DFT results

DFT-PBEsol run on Pt4ZrBa (space group F-43m, cubic) finished: lattice constant a = 7.676 Å, density = 14.81 g/cm³, mean distance to the nearest neighbour = 2.865 Å
DFT (LDA) run on MgKSb (space group P4/nmm, tetragonal), -1.5% biaxial strain in the (110) plane finished: lattice constant a = 4.706 Å, lattice constant c = 7.927 Å, density = 3.503 g/cm³, mean distance to the nearest neighbour = 3.075 Å, shortest distance from Mg to its first shell of neighbours = 2.871 Å, longest distance from Mg to its first shell of neighbours = 2.871 Å [experiment: unstrained MgKSb (P4/nmm): a = 4.812, c = 8.202 Å]
PBE+U run on Cr2TiO6 (space group P4_2/mnm, tetragonal) finished: lattice constant a = 4.548 Å, lattice constant c = 8.913 Å
DFT-PBE run on Ga10MnLa2 (space group I4/mmm, tetragonal) finished: lattice constant a = 4.343 Å, lattice constant c = 27.48 Å
DFT-PBE run on ordered In0.5Ga0.5As0.5Sb0.5 (space group P3m1, trigonal), -2.4% biaxial strain in the (0001) plane finished: lattice constant a = 4.266 Å, lattice constant c = 7.350 Å, density = 5.465 g/cm³, mean distance to the nearest neighbour = 2.628 Å, shortest distance from As to its first shell of neighbours = 2.573 Å, longest distance from As to its first shell of neighbours = 2.671 Å
DFT-PBEsol run on Ti3SnSe8, sheet finished: lattice constant a = 7.181 Å, mean distance to the nearest neighbour = 2.563 Å, height between the outermost atoms = 3.118 Å
rev-vdW-DF2 run on WNiO4 (space group Cmmm, orthorhombic), no spin finished: lattice constant a = 6.360 Å, lattice constant b = 6.598 Å, lattice constant c = 2.958 Å, density = 8.201 g/cm³, mean distance to the nearest neighbour = 1.937 Å
DFT (LDA) run on ordered TiSi0.75Ge0.25 (space group Cmmm, orthorhombic) finished: lattice constant a = 7.191 Å, lattice constant b = 8.404 Å, lattice constant c = 3.745 Å, density = 5.111 g/cm³, mean distance to the nearest neighbour = 2.587 Å, shortest distance from Si to its first shell of neighbours = 2.560 Å
DFT-PBE run on Mn2TmSi (space group P6_3/mmc, hexagonal) finished: lattice constant a = 5.216 Å, lattice constant c = 15.69 Å
DFT-PBE run on Sn2NiAuSr (space group P4/nmm, tetragonal) finished: lattice constant a = 4.674 Å, lattice constant c = 10.55 Å
DFT-PBEsol run on NiCoSi4 (space group P4/mmm, tetragonal), +3% biaxial strain in the (001) plane finished: lattice constant a = 3.888 Å, lattice constant c = 5.164 Å, density = 4.891 g/cm³, mean distance to the nearest neighbour = 2.328 Å, shortest distance from Ni to its first shell of neighbours = 2.343 Å, longest distance from Ni to its first shell of neighbours = 2.343 Å
DFT-PBE run on HoEr2CoGe3 (space group C2/m) finished: lattice constant a = 10.56 Å, lattice constant b = 4.192 Å, lattice constant c = 13.68 Å, β of the conventional cell = 110.5 °
DFT-PBEsol run on ordered Cd0.75Hg0.25S0.75Se0.25 (space group Pm, monoclinic), +3% uniaxial strain along [001] finished: lattice constant a = 6.765 Å, lattice constant b = 4.124 Å, lattice constant c = 7.458 Å, density = 5.690 g/cm³, mean distance to the nearest neighbour = 2.551 Å, shortest distance from Hg to its first shell of neighbours = 2.543 Å
DFT-PBEsol run on ordered In0.5Al0.5P0.5As0.5 (space group R3m, rhombohedral), +3% biaxial strain in the (0001) plane finished: lattice constant a = 4.195 Å, lattice constant c = 19.75 Å, density = 4.099 g/cm³, mean distance to the nearest neighbour = 2.488 Å, shortest distance from Al to its first shell of neighbours = 2.446 Å, longest distance from Al to its first shell of neighbours = 2.503 Å
DFT-PBE run on MoW2Si6 (space group C222, orthorhombic), +3% biaxial strain in the (001) plane finished: lattice constant a = 4.751 Å, lattice constant b = 8.238 Å, lattice constant c = 6.511 Å, density = 8.238 g/cm³, mean distance to the nearest neighbour = 2.558 Å, shortest distance from W to its first shell of neighbours = 2.576 Å
DFT-PBE run on Ni2Li3Ge3 (space group Pn-3m, cubic) finished: lattice constant a = 5.907 Å